Task: estimate the r2SCAN result for LuMgF5 (Pmma) (remark: without LO-TO splitting).
Answer: highest optical phonon frequency at Γ 556 cm⁻¹

Q: What does r2SCAN give for cubic perovskite cesium lead fluoride?
A: The calculated density is 5.84 g/cm³, the decomposition energy ΔEd (compound minus competing phases) is 12 meV per atom and the E_coh per atom is 3.92 eV atom⁻¹.
Experimentally, it has a density of 6 g/cm³.

Task: estimate the G0W0 with spin-orbit coupling result for triclinic Al2BaTeBr6 (P1).
Answer: calculated energy band gap 5.62 eV

Q: What does r2SCAN give for monoclinic bismuth dioxide (BiO2) (C2/c)?
A: The K0 is 79 GPa.

Q: What does r²SCAN+rVV10 give for orthorhombic Ca2BCF3 (Cmce)?
A: The calculated Kane energy at the minimum direct band gap is 2.91 eV.

Q: What does r²SCAN+rVV10 give for InAsF6 (R-3)?
A: The calculated density is 4.37 g/cm³, the decomposition energy ΔEd (compound minus competing phases) is 281 meV per atom and the E_coh per atom is 3.67 eV atom⁻¹.

Task: estimate the r²SCAN+rVV10 result for BiTeIO6 (P21).
Answer: calculated energy band gap 2.60 eV

Q: What does r2SCAN give for orthorhombic PbCaSr2O4 (Fmm2)?
A: The calculated energy band gap is 2.85 eV.

Task: estimate the r²SCAN+rVV10 result for monoclinic ZrThCl8 (C2).
Answer: mean atomic volume 26.9 A^3/atom

Task: estimate the r2SCAN result for orthorhombic PdCa (Cmcm).
Answer: calculated density 5.24 g/cm³, decomposition energy ΔEd (compound minus competing phases) -10 meV per atom, E_coh per atom 3.76 eV atom⁻¹ and DOS(EF) 0.30 per eV per atom

Task: estimate the HSE06 result for tetragonal PdMgF4 (I-4).
Answer: calculated Eg^dir 3.29 eV

Q: What does r2SCAN give for CaGdFeH6 (F-43m)?
A: The E_form is -0.55 eV atom⁻¹.

Task: estimate the r²SCAN, of the electrons alone, at long wavelengths result for orthorhombic CdAg2GeS4 (Pmn2_1).
Answer: refractive index 2.509 and optical anisotropy Δn 0.091

Q: What does r2SCAN give for orthorhombic Zr2GaLu3F20 (Pmn2_1)?
A: The ε(0) is 6.1.

Task: estimate the r2SCAN result for orthorhombic Tl2AcSr (Amm2).
Answer: mean atomic volume 36.3 A^3/atom

Task: estimate the r2SCAN result for monoclinic Li2K2SiSe4 (P2/c).
Answer: mean atomic volume 25.5 A^3/atom

Q: What does r2SCAN give for Mg2TlAl (Fm-3m)?
A: The calculated density is 5.35 g/cm³, the decomposition energy ΔEd (compound minus competing phases) is 123 meV per atom, the E_coh per atom is 2.20 eV atom⁻¹ and the DOS(EF) is 0.31 per eV per atom.

Task: estimate the r2SCAN result for cubic NbRaO3 (Pm-3m).
Answer: r2SCAN resistivity of a square wire of width 8 nm at 300 K 23.1 μΩ-cm

Task: estimate the r2SCAN result for monoclinic VRbTeO6 (P2_1).
Answer: mean atomic volume 14.0 A^3/atom

Q: What does r2SCAN give for trigonal antimony telluride (Sb2Te3) (P-3m1)?
A: The mean atomic volume is 34.6 A^3/atom.
Experimentally, Sb2Te3 (R-3m) has a volume of 31.24 Å³/atom (diffraction).

Q: What does r²SCAN+rVV10 give for monoclinic thallium tetrachloroaurate (TlAuCl4) (C2/m)?
A: The E_form is -0.77 eV atom⁻¹.

Q: What does r²SCAN+rVV10 give for rhombohedral CaCs2GeBr6 (R-3)?
A: The E_form is -1.72 eV atom⁻¹.

Task: estimate the LDA result for HfNiBi2 (P3m1).
Answer: calculated density 11.35 g/cm³ and DOS(EF) 0.84 per eV per atom

Task: estimate the r2SCAN result for orthorhombic Pd2YSi (Pnma).
Answer: mean atomic volume 17.5 A^3/atom

Task: estimate the r²SCAN+D4 result for rhombohedral YCF2 (R-3m).
Answer: total magnetic moment per atom 0.00 μ_B/atom

Q: What does the Bethe-Salpeter equation (on r²SCAN's bands) give for monoclinic NbLiK2O4 (P2_1)?
A: The BSE-calculated electron–hole binding energy of the lowest-lying spin-singlet exciton is 2.056 eV, the energy offset ΔE of the lowest optically bright exciton from the lowest singlet state is 279 meV, the energy of the first non-dark singlet exciton relative to the lowest singlet is 88 meV, the total oscillator strength density of the lowest-lying bright exciton is 0.12 per nm³, the f_osc (first bright exciton, optimal polarization) is 0.3 per nm³ and the singlet–triplet energy gap ΔEST is 350.5 meV.

Q: What does HSE06 give for orthorhombic TiAlTlO4 (Imm2)?
A: The calculated Eg^dir is 4.59 eV.

Task: estimate the r2SCAN result for orthorhombic Ba3SbI3 (Pmmm).
Answer: high-frequency dielectric constant ε∞ (r2SCAN) 4.60

Q: What does G0W0 from HSE06 give for cubic sodium tetrathiovanadate (Na3VS4) (I-43m) (start: HSE06)?
A: The minimum direct G0W0 band gap (HSE06 starting point) is 2.42 eV and the Eg^dir − Eg (HSE06+G0W0) is 0.00 eV.
In experiments on Na3VS4 (P-421c), the optical gap is 2.1 eV (roughly, at an unstated temperature, by diffuse reflectance, on a powder).

Task: estimate the r²SCAN+rVV10 result for Ca2Pb4Se3Br6 (P-3m1).
Answer: E_form -1.38 eV atom⁻¹

Q: What does DD-RSH-CAM with spin-orbit coupling give for cubic Cd3Sr3Sb4 (I-43d)?
A: The calculated energy band gap is 0.78 eV.

Q: What does anisotropic Eliashberg theory in PBEsol give for rhombohedral Sn2LiP2 (R-3m)?
A: The anisotropic Eliashberg Tc is 1.6 K.